Calculated properties

crystal, symmetry, case, theory, remark, result, measured
trigonal Zr₂HfS₆, P3̄1m, "ultrathin sheet, N = 3 layers", HSEsol, -, calculated smallest direct gap 2.355 eV, -
tetragonal Bi₂Ni₂ZrMg, I4̄2d, -, HSE06, -, calculated smallest direct gap 0.339 eV, -
orthorhombic ZrLi₂O₃, Cmmm, "(010) facet, 19.0 Å thin film", PBEsol, -, calculated smallest direct gap 4.075 eV, "bulk ZrLi2O3 (C2/c): smallest direct gap = 5.5 eV (powder, UV-vis diffuse reflectance)"
orthorhombic AlAgO₂, Pna2₁, -, HSE06, -, calculated smallest direct gap 2.604 eV, -
trigonal SnPbMgSe₃, P3m1, "(112̄0) facet, 6.2 Å thin film", HISS, -, calculated smallest direct gap 1.125 eV, -
rhombohedral LuNaSe₂, R3̄m, -, LDA, -, calculated smallest direct gap 2.710 eV, -
monoclinic Pb₂CaBr₆, C2/m, -, r2SCAN+rVV10, -, calculated smallest direct gap 3.774 eV, -
LaCu2InO4, P-3m1, "(11-20) surface, 9.0 Å film", r²SCAN, -, calculated smallest direct gap 0.873 eV, -
Sn2S3Se, C2/m, "sheet, 1 layer", LDA, -, calculated smallest direct gap 1.079 eV, -
orthorhombic Ag₂GeSSe₂, Cmc2₁, "(010) facet, 3.6 Å thin film", HSE06, -, calculated smallest direct gap 2.471 eV, -
rhombohedral ZrS₂, R3̄m, -, HSE06+D3, -, calculated smallest direct gap 2.571 eV; hole mass (harmonic mean over directions) 0.800 m_e, -
cubic IrYCa, F4̄3m, "(110) facet, 7.1 Å thin film", HSE06, doubtful: the gap is so narrow that the bands may be crossed or inverted, calculated smallest direct gap 0.159 eV, -
ThS2, Fm-3m, -, PBEsol, -, calculated smallest direct gap 2.495 eV, -
tetragonal Zn₃Se₂Te, I4̄m2, "(100) facet, 8.2 Å thin film", PBEsol, -, calculated smallest direct gap 1.611 eV, -
orthorhombic HgSe, Pmmn, -, HSE06, -, calculated smallest direct gap 0.326 eV, HgSe (F-43m): band gap = 0.0 eV (zero-gap material)
trigonal WHfSi₂C₄, P3m1, "(112̄0) facet, 8.0 Å thin film", r²SCAN, -, calculated smallest direct gap 0.413 eV, -
K2Sn3Te5, C2/m, "(100) surface, 6.8 Å film", BEEF-vdW, -, calculated smallest direct gap 0.355 eV, -
orthorhombic AlInBP₃, Imm2, "(010) facet, 9.2 Å thin film", HSEsol, doubtful: the gap is so narrow that the bands may be crossed or inverted, calculated smallest direct gap 0.997 eV, -
trigonal RaAs₂O₆, P3̄1m, -, HISS+SOC, -, calculated smallest direct gap 6.371 eV, -
orthorhombic ordered In₀.₈Ga₀.₂P₀.₈As₀.₂, Imm2, "(100) facet, 6.2 Å thin film", r2SCAN+D3(BJ), -, calculated smallest direct gap 1.125 eV, -
Sc4N2Se3, C2/m, "(010) surface, 3.7 Å film", HSE06, -, calculated smallest direct gap 3.562 eV, -
orthorhombic Zn₂MgSe₂Te, Imm2, -, HISS, -, calculated smallest direct gap 2.534 eV, -
monoclinic BiScO₃, P2₁/c, "(001) facet, 3.8 Å thin film", HISS, -, calculated smallest direct gap 5.837 eV, -
Zr2SSe3, Pmn21, "sheet, 1 layer", HSE06+D3, -, calculated smallest direct gap 1.345 eV, -
tetragonal Be₂SrPAs, I4mm, -, r²SCAN, -, calculated smallest direct gap 1.057 eV, -
MgCd2Se3, P-3m1, "(10-10) surface, 3.4 Å film", PBEsol, -, calculated smallest direct gap 0.819 eV, -
KAuBr3, -, "(100) film, about 11 Å thick (on the ordered crystal's own axes), with Cl for the outermost Br", HISS, -, calculated smallest direct gap 1.046 eV, -
GaAl4N2P3, I-4m2, -, r2SCAN+D3(BJ), -, calculated smallest direct gap 0.232 eV, -
trigonal Hf₂TiS₆, P3̄1m, "ultrathin sheet, N = 2 layers", HSE06, -, calculated smallest direct gap 2.061 eV, -
orthorhombic ordered Mg₀.₂Zn₀.₈O, Immm, "(010) facet, 4.3 Å thin film", HSE06, -, calculated smallest direct gap 2.731 eV, "Mg0.2Zn0.8O (alloy, Fm-3m): smallest direct gap = 4.73 eV (film, abstract says band gap)"
orthorhombic Cu₂GeS₂Te, Imm2, -, HSEsol, -, calculated smallest direct gap 1.189 eV; hole mass (harmonic mean over directions) 0.283 m_e, -
monoclinic In₅NP₃As, Cm, "(010) facet, 8.1 Å thin film", HSE06, -, calculated smallest direct gap 1.708 eV, -